First-principles data

* ilmenite silver metaantimonate (#148): HSE06 calculated smallest direct band-gap energy E_g,dir 1.83 eV; vs experiment: AgSbO3 (Fd-3m): band gap 2.3 eV (powder, spectroscopic ellipsometry)
* Ba2ZnF6 (#139): HSE06 calculated smallest direct band-gap energy E_g,dir 8.15 eV, density 5.44 g cm⁻³, energy above the convex hull of competing phases 27 meV per atom
* NaLiB2C2N2H6 (P-3m1): HSE06 calculated smallest direct band-gap energy E_g,dir 6.66 eV, density 1.16 g cm⁻³, energy above the convex hull of competing phases 348 meV per atom
* monocalcium silicate (CaSiO3) (#63): HSE06 calculated smallest direct band-gap energy E_g,dir 6.46 eV
* lithium niobate-type zinc metagermanate: HSE06 calculated smallest direct band-gap energy E_g,dir 3.72 eV, density 6.53 g cm⁻³, energy above the convex hull of competing phases 110 meV per atom
* In2SCl3 (R-3m): HSE06 calculated smallest direct band-gap energy E_g,dir 2.09 eV
* AgBCl4 (#82): PBEsol calculated smallest direct band-gap energy E_g,dir 4.12 eV
* PbLaGaS4 (#4): HSE06 calculated smallest direct band-gap energy E_g,dir 3.34 eV, bandgap calculated with spin–orbit coupling (SOC) 2.80 eV
* ErTeI (Pmmn): HSE06 (remark: 4f levels left out) calculated smallest direct band-gap energy E_g,dir 1.90 eV
* MgGa2Te4 (#82): HSE06 calculated smallest direct band-gap energy E_g,dir 2.37 eV, bandgap calculated with spin–orbit coupling (SOC) 1.96 eV
* Tl2CuIn3Se6 (#160): HSE06 calculated smallest direct band-gap energy E_g,dir 1.08 eV
* Na2(NO3)(OH) (#1): HSE06 calculated smallest direct band-gap energy E_g,dir 4.24 eV
* rubidium hydride (RbH) (#194): HSE06 calculated smallest direct band-gap energy E_g,dir 3.77 eV, density 2.67 g cm⁻³, energy above the convex hull of competing phases 20 meV per atom; vs experiment: RbH (Fm-3m): optical gap 4.91 eV (at an unstated temperature, by optical transmission); RbH (rock salt, Fm-3m): density 2.6 g/cm³ (direct determination)
* K7SbS6 (R3): HSE06 calculated smallest direct band-gap energy E_g,dir 1.37 eV
* half-Heusler ZrRhBi: HSE06 calculated smallest direct band-gap energy E_g,dir 1.79 eV
* Rb6Cd8O11 (#15): HSE06 calculated smallest direct band-gap energy E_g,dir 1.73 eV